crystal; space group; case; functional; remark; result; measured
TiAgIn; P63/mmc; (11-20) surface, 4.6 Å film; r2SCAN+D3(BJ); -; electronic density of states near the Fermi level (within about 0.2 eV) 0.993 states/eV per atom; -
ordered TaW0.8Mo0.2; P4/mmm, tetragonal; -; r2SCAN+SOC; -; electronic density of states near the Fermi level (within about 0.2 eV) 0.700 states/eV per atom; -
Mg2LaInSi; I4mm, tetragonal; -; r²SCAN; -; electronic density of states near the Fermi level (within about 0.2 eV) 0.538 states/eV per atom; -
cobalt; P6/mmm, hexagonal; (0001) slab, 5.6-Å-thick slab; HSE; doubtful: the cells may be in different spin or electronic states, so their differences needn't come from the stated change; "electronic density of states near the Fermi level (within about 0.2 eV) 0.255 states/eV per atom; spin polarization around the Fermi energy -24.94 %; highest spin moment of any atom 2.147 Bohr magnetons"; -
Sc2SbTe; P4/mmm, tetragonal; (1 1 0) slab, 11.6-Å-thick slab; HSE; -; electronic density of states near the Fermi level (within about 0.2 eV) 0.443 states/eV per atom; -
NiPt; P3m1; -; HSE; -; "electronic density of states near the Fermi level (within about 0.2 eV) 0.340 states/eV per atom; spin polarization around the Fermi energy -16.67 %; highest spin moment of any atom 1.350 Bohr magnetons"; Ni0.5Pt0.5 (alloy, Fm-3m): ordered moment 0.28 μB (for Ni, magnetic diffuse neutron scattering)
Sc5RuAl4; P4/mmm, tetragonal; -; optPBE-vdW; -; electronic density of states near the Fermi level (within about 0.2 eV) 0.390 states/eV per atom; -
Sr3MnN3; P63/m; (0001) surface, 5.2 Å film; GGA-PBEsol; -; "electronic density of states near the Fermi level (within about 0.2 eV) 0.565 states/eV per atom; spin polarization around the Fermi energy 73.70 %; highest spin moment of any atom 0.436 Bohr magnetons"; -
ZrGa2Al3; C2/c, monoclinic; (0 0 1) slab, 3.9-Å-thick slab; HSE; -; electronic density of states near the Fermi level (within about 0.2 eV) 0.337 states/eV per atom; -
Rh4Co; R-3m, rhombohedral; (10-11) slab, 4.6-Å-thick slab; GGA-PBEsol; -; "electronic density of states near the Fermi level (within about 0.2 eV) 1.661 states/eV per atom; spin polarization around the Fermi energy -16.90 %; highest spin moment of any atom 1.875 Bohr magnetons"; -
YScCu2Ga2; P-3m1, trigonal; (11-20) slab, 4.2-Å-thick slab; GGA-PBEsol; -; electronic density of states near the Fermi level (within about 0.2 eV) 1.040 states/eV per atom; -
V2Ga; -; (110)-oriented slab, ca. 11 Å thick, outermost gallium exchanged for germanium; r²SCAN; -; "electronic density of states near the Fermi level (within about 0.2 eV) 0.685 states/eV per atom; spin polarization around the Fermi energy 16.40 %; highest spin moment of any atom 1.521 Bohr magnetons"; -
V8Mo; I4/mmm, tetragonal; (1 0 0) slab, 8.9-Å-thick slab; HISS; -; electronic density of states near the Fermi level (within about 0.2 eV) 0.737 states/eV per atom; -
BaLaPd2P2; P-3m1, trigonal; (11-20) slab, 10.5-Å-thick slab; HSE; -; electronic density of states near the Fermi level (within about 0.2 eV) 0.309 states/eV per atom; -
ordered Ta0.5Nb1.5CN; P-6m2, hexagonal; (11-20) slab, 6.0-Å-thick slab; r2SCAN+SOC; -; electronic density of states near the Fermi level (within about 0.2 eV) 0.516 states/eV per atom; -
Zr2MnRh; -; (110)-oriented slab, ca. 11 Å thick, outermost manganese exchanged for titanium; r²SCAN; -; "electronic density of states near the Fermi level (within about 0.2 eV) 0.719 states/eV per atom; spin polarization around the Fermi energy 25.82 %; highest spin moment of any atom 1.464 Bohr magnetons"; -
MgNi5P2; Immm; (010) surface, 15.9 Å film; r²SCAN; -; electronic density of states near the Fermi level (within about 0.2 eV) 0.563 states/eV per atom; -
Ni5In3Sn2; Cmcm, orthorhombic; (0 1 0) slab, 12.7-Å-thick slab; r2SCAN+rVV10; doubtful; electronic density of states near the Fermi level (within about 0.2 eV) 0.500 states/eV per atom; -
TaRh2Al; P4/mmm, tetragonal; -; DFT-LDA; -; "electronic density of states near the Fermi level (within about 0.2 eV) 0.511 states/eV per atom; Fermi-surface average of vF 5.853 10⁵ m/s"; -
BaRh2Zn; R-3m, rhombohedral; -; DFT-LDA; -; "electronic density of states near the Fermi level (within about 0.2 eV) 0.739 states/eV per atom; Fermi-surface average of vF 1.955 10⁵ m/s"; -
Sr2CuWO6; I4/m; (100) surface, 10.7 Å film; GGA-PBEsol; -; "electronic density of states near the Fermi level (within about 0.2 eV) 0.270 states/eV per atom; spin polarization around the Fermi energy -61.13 %; highest spin moment of any atom 0.541 Bohr magnetons"; -
orthorhombic SrNbO3; -; (0 0 1) slab, 11.3-Å-thick slab; r²SCAN; -; electronic density of states near the Fermi level (within about 0.2 eV) 0.408 states/eV per atom; -
Ca3MgIn4; P4/mmm, tetragonal; (1 1 0) slab, 7.9-Å-thick slab; HSE; doubtful: the cell's symmetry or starting geometry may have kept it from a lower structure; electronic density of states near the Fermi level (within about 0.2 eV) 0.496 states/eV per atom; -
Nb6VPd; I4/mmm, tetragonal; (1 0 0) slab, 4.6-Å-thick slab; r2SCAN+SOC; doubtful; electronic density of states near the Fermi level (within about 0.2 eV) 1.260 states/eV per atom; -
ScNbRuRh; F-43m, cubic; -; r2SCAN+D3(BJ)-ATM; -; "electronic density of states near the Fermi level (within about 0.2 eV) 0.784 states/eV per atom; Fermi-surface average of vF 3.337 10⁵ m/s"; -
Ru5Pt; P-6m2; (11-20) surface, 8.1 Å film; r2SCAN+SOC; -; electronic density of states near the Fermi level (within about 0.2 eV) 1.321 states/eV per atom; -
Si3CSn2; Cm, monoclinic; (0 1 0) slab, 7.7-Å-thick slab; MS1; -; electronic density of states near the Fermi level (within about 0.2 eV) 0.459 states/eV per atom; -
Y2IrNiAl; Imm2, orthorhombic; (1 0 0) slab, 4.1-Å-thick slab; HSE; doubtful; electronic density of states near the Fermi level (within about 0.2 eV) 0.492 states/eV per atom; -
PdAgSn2; P-3m1, trigonal; (11-20) slab, 10.4-Å-thick slab; GGA-PBEsol; -; electronic density of states near the Fermi level (within about 0.2 eV) 0.438 states/eV per atom; -
TaSn2S4Se2; C2/m, monoclinic; -; r2SCAN+D3(BJ); -; electronic density of states near the Fermi level (within about 0.2 eV) 0.197 states/eV per atom; -
Mn2CoSn; F-43m, cubic; (1 1 0) slab, 6.3-Å-thick slab; r²SCAN; -; "electronic density of states near the Fermi level (within about 0.2 eV) 0.562 states/eV per atom; highest spin moment of any atom 3.889 Bohr magnetons"; -
Ti2WRh; P4/mmm; (110) surface, 6.6 Å film; GGA-PBEsol; -; electronic density of states near the Fermi level (within about 0.2 eV) 1.262 states/eV per atom; -